Calculated properties

When Lu2AsBi (R-3m) (in the unit cell of La2AsBi) is calculated with DFT-PBEsol (remark: without LO-TO splitting), the ω_max(Γ) is 115 cm-1. We ran DFT-PBEsol on ordered CdS0.25Se0.25Te0.5 (I-42m) and found that its lowest zone-center optical phonon frequency (negative if imaginary) is 38.74 cm-1, its Tr(κ_L)/3 at 300 K is 4.011 W/(m K), its lattice thermal conductivity perpendicular to the c axis at 300 K is 4.257 W/(m K), its κ_ph ∥ c at 300 K is 3.520 W/(m K) and its lattice thermal conductivity (κ_xx + κ_yy + κ_zz)/3 at 300 K with one isotope per element is 4.059 W/(m K). We ran hybrid DFT (HSE06) on ordered Rb0.5K0.5Sr0.5Ca0.5Sb (Pmm2) (remark: doubtful: it includes the strain energy of another functional's geometry) and found that its energy of mixing ΔE_mix (reference states: RbKCa2Sb2 and RbKSr2Sb2, both in space group P4mm) is 8.614 meV atom⁻¹. We ran OFR2 on CuInSb (copper indium antimonide) (P4/nmm) and found that its density of states within about 0.2 eV of the Fermi energy is 0.398 states/eV per atom. We ran r²SCAN+rVV10 on intermetallic Co2RuAl3 (P4/mmm) (remark: doubtful: it includes the strain energy of another functional's geometry) and found that its formation energy is -0.6 eV/atom. When BaRh2GeAs (I4mm) is calculated with r²SCAN+SOC, the average volume per atom is 22 Å³ per atom. When intermetallic VPd2 (Immm) (ε_[001] = -2.4%, uniaxial) is calculated with PET-MAD-S 1.6 (machine-learned potential), the lowest zone-center optical phonon frequency (negative if imaginary) is 134.9 cm-1. We ran DFT (r2SCAN) on MgLa2TiO6 (magnesium lanthanum titanium oxide) (C2/m) (ε_[001] = -1.2%, uniaxial) and found that its unit-cell parameter a is 9.616 Å, its b lattice parameter is 5.553 Å, its lattice parameter c is 5.526 Å, its ρ is 6.123 g/cm³, its average distance from each atom to its closest neighbor is 2.042 Å and its minimum first-shell coordination distance d_min of Ti is 1.947 Å. We ran hybrid DFT (HSE06) on BeCdSeTe (Pmm2) and found that its distance from tellurium to the furthest atom in its first coordination sphere is 2.458 Å. When SiNbC2 (I41/amd) is calculated with DFT (r2SCAN), the average volume per atom is 10 Å³ per atom. We ran PBEsol+D3(BJ) on LaZn2InGe (lanthanum zinc indium germanide) (Imm2) and found that its average volume per atom is 20 Å³ per atom. When ordered NaIn0.5Al0.5Se2 (I-4) is calculated with DFT-PBEsol, the average volume per atom is 28 Å³ per atom. When scheelite-type yttrium orthovanadate is calculated with HSE03, the theoretical bandgap energy is 4.1 eV. Experiment gives YVO4 (I41/amd) a band gap of 3.5 eV. We ran DFT-PBEsol on TeO3 (tellurium trioxide) (P6_322) and found that its average volume per atom is 11 Å³ per atom. As measured, TeO3 (R-3c) has a volume of 11.35 Å³/atom (diffraction). When W2AlC (P63/mmc) (-2.25% biaxial strain in the (10-10) plane) is calculated with PET-MAD-S 1.6 (machine-learned potential) (remark: without LO-TO splitting), the ω_max(Γ) is 646 cm-1. When IrSnSe (iridium tin selenide) (P2_1/c) is calculated with hybrid DFT (HSE06), the theoretical lowest direct bandgap is 1.400 eV and the directional harmonic mean hole mass ⟨1/m_h*⟩⁻¹ is 0.309 m₀. We ran PET-MAD-S 1.6+D3(BJ) (machine-learned potential) on CdZnGeSe4 (I-4) (ε_[100] = -1.2%, uniaxial) and found that its average volume per atom is 25 Å³ per atom. We ran HSE12+SOC on intermetallic Hf2Nb2Zn (I4/mmm) and found that its density of states within about 0.4 eV of the Fermi energy is 0.741 states/eV per atom. We ran MACE-MPA-0 (machine-learned potential) on Sc2TiO5 (scandium titanium oxide) (Cmc2_1) and found that its lowest zone-center optical phonon frequency (negative if imaginary) is 24.36 cm-1. We ran revTPSS on Sc2GeTe (P63/mmc) and found that its theoretical bandgap energy is 0.0 eV. When ordered AuSn0.25Ge0.75As (P1) is calculated with SevenNet-l3i5 (machine-learned potential), the compression modulus is 46 GPa. When ordered Sn0.25Si0.25Ge0.5 (P3m1) (at 3 GPa) is calculated with v2-sregTM, the density of states within about 0.2 eV of the Fermi energy is 0.082 states/eV per atom. We ran WC on intermetallic Nb2MoRh (Fm-3m) and found that its theoretical bandgap energy is 0.0 eV. When Cu2HfP2 (copper hafnium phosphide) (P-3m1) (at 8 GPa) is calculated with optB88-vdW, the density of states within about 0.2 eV of the Fermi energy is 0.121 states/eV per atom.